Calculated properties

Task: estimate the RPBE result for the (10-10) surface of La5MgIn3 [P63/mcm].
Answer: RPBE-calculated hydrogen adsorption energy ΔE_H* -0.80 eV, RPBE-calculated adsorption energy E_ads for OH -2.09 eV and H adsorption energy minus OH adsorption energy (RPBE) 1.30 eV

Q: What does r²SCAN+rVV10 give for the (20-1) face of monoclinic Pb5Bi4 [C2/m]?
A: The specific surface energy is 0.47 J m-2.

Task: estimate the r²SCAN, against HSE06's band edges result for the Cr_In defect in rhombohedral In6MoO12 [R-3].
Answer: donor ionisation energy (EC − ED) 1.39 eV and ionization energy of the deepest defect level, measured from the nearer band edge 1.67 eV

Q: What does r²SCAN+rVV10 give for monoclinic HfMo2O8 (hafnium molybdate) [C2/m] (remark: without LO-TO splitting)?
A: The top zone-centre optical mode is 1000 1/cm.

Task: estimate the DFT-r2SCAN result for zinc-blende cadmium sulphide.
Answer: volume 25.4 Å³ per atom
Experimentally, CdS (F-43m) has a volume of 24.81 Å³/atom (diffraction).

Q: What does r²SCAN+rVV10 give for orthorhombic CaGa2Te4 [Cccm]?
A: The bulk modulus K is 31 GPa.

Task: estimate the r²SCAN+rVV10 result for the (110) face of tetragonal ordered ZnTe0.75Se0.25 [I-42m].
Answer: specific surface energy 0.46 J m-2

Task: estimate the r²SCAN+rVV10 result for rhombohedral Tl2Mg(CO3)2 [R-3m].
Answer: volume 13.5 Å³ per atom

Task: estimate the r²SCAN+rVV10 result for the (10-11) face of trigonal ordered CdTe0.2Se0.8 [P3m1] (remark: perhaps lowered by a distortion).
Answer: specific surface energy 0.47 J m-2

Q: What does DFT-PBEsol give for tetragonal ordered Cu2Mg0.0625Hg0.9375O4 [I-4]?
A: The magnetic moment is 0.00 μB per atom.

Q: What does DFT-r2SCAN give for the (001) surface of SrGeO3 [P-1]?
A: The specific surface energy is 0.45 J m-2.

Q: What does DFT-r2SCAN give for ThCuAl2 [Cmcm]?
A: The ρ is 7.29 g/cm^3, the energy relative to competing phases is -24 meV atom⁻¹, the E_coh per atom is 4.74 eV per atom and the density of states at the Fermi energy is 0.46 per eV per atom.

Task: estimate the DFT (LDA) result for cubic ordered W0.25Mo0.75 [Fm-3m].
Answer: bulk modulus K 304 GPa

Task: estimate the DFT-HSE06 result for hexagonal Ga4GeC4 [P6_3mc].
Answer: calculated Eg 1.52 eV

Q: What does DFT-HSE06 give for monoclinic GaNbO4 (gallium niobate) [C2/m]?
A: The calculated Eg^dir is 5.53 eV, the ρ is 5.07 g/cm^3 and the energy relative to competing phases is -14 meV atom⁻¹.

Q: What does r²SCAN+rVV10 give for C6H5ON2Cl [P21/c]?
A: The bulk modulus K is 15 GPa.

Q: What does DFT-r2SCAN give for orthorhombic VCoSi [Pnma]?
A: The ρ is 6.41 g/cm^3, the energy relative to competing phases is -32 meV atom⁻¹ and the E_coh per atom is 5.24 eV per atom.

Task: estimate the DFT-HSE06 result for tetragonal ScAsSe [P4/nmm].
Answer: calculated Eg 0.00 eV

Task: estimate the DFT-r2SCAN result for Pt2AgH2 [I4/mmm].
Answer: ρ 15.14 g/cm^3, energy relative to competing phases 139 meV atom⁻¹, E_coh per atom 3.67 eV per atom and density of states at the Fermi energy 0.20 per eV per atom

Q: What does DFT-r2SCAN give for the (110) surface of La3Bi5O12 [I-43m]?
A: The specific surface energy is 0.71 J m-2.

Q: What does r²SCAN+rVV10 give for Ag2HgGeTeSe3 [Cm]?
A: The ρ is 6.53 g/cm^3, the energy relative to competing phases is 30 meV atom⁻¹, the E_coh per atom is 2.90 eV per atom and the density of states at the Fermi energy is 0.01 per eV per atom.

Task: estimate the r²SCAN+rVV10 result for monoclinic HgTeSe2 [P2_1/c].
Answer: volume 29.0 Å³ per atom

Q: What does DFT-r2SCAN give for the (20-25) face of rhombohedral MgB9N [R-3m]?
A: The specific surface energy is 3.10 J m-2.

Task: estimate the DFT-r2SCAN result for the (109) face of tetragonal Dy3U2Ru4 [I4/mmm].
Answer: specific surface energy 1.54 J m-2

Q: What does DFT-r2SCAN give for tetragonal LaCoAsH [P4/nmm]?
A: The magnetic moment is 0.00 μB per atom.

Q: What does a fit to the RPA's screening (on r²SCAN's bands) give for tetragonal LiAlGeSe4 [I-4]?
A: The inverse screening length μ is 1.18 Å⁻¹.

Q: What does revTPSS give for interstitial H in fcc Ca [Fm-3m] (remark: in a cell of 8 atoms)?
A: The binding energy Eb of one inserted H atom is 0.83 eV and the relaxation volume Ω_rel of an interstitial hydrogen atom is 0.4 Å3.

Q: What does DFT-HSE06 give for cubic Mg2GeO4 (magnesium orthogermanate) [Fd-3m]?
A: The calculated Eg^dir is 5.24 eV and the calculated SOC-corrected band gap is 5.23 eV.
In the lab, Mg2GeO4 (spinel, Fd-3m) shows an optical gap of 5.1 eV (film, spectroscopic ellipsometry).

Q: What does an optimally tuned hybrid with spin-orbit coupling give for tetragonal TiSnO4 [P-42_1m]?
A: The calculated Eg is 3.87 eV.

Q: What does DFT-r2SCAN give for orthorhombic Ca7Sn3O2 [Cmmm]?
A: The formation energy is -1.54 eV per atom.

Task: estimate the DFT-r2SCAN result for the neutral V_S defect in orthorhombic potassium thioantimonate.
Answer: change in total cell magnetization due to one vacancy 0.00 Bohr magnetons

Task: estimate the DFT-HSE06 result for tetragonal ordered Cu2Cd0.5Zn0.5GeS4 [P-42m].
Answer: valence-band Nv*K* at the HSE06 level 2.0, smallest eigenvalue of the HSE06 hole effective mass tensor 0.81 m_0, HSE06-calculated hole mass mh along the highest-mass direction 0.89 m_0, minimum same-k energy spacing between the topmost valence band and the next near the valence band maximum in HSE06 0.02 eV, assured hole Fermi surface complexity factor (HSE06) 2.0 and assured hole density-of-states effective mass (HSE06) 1.30 m_0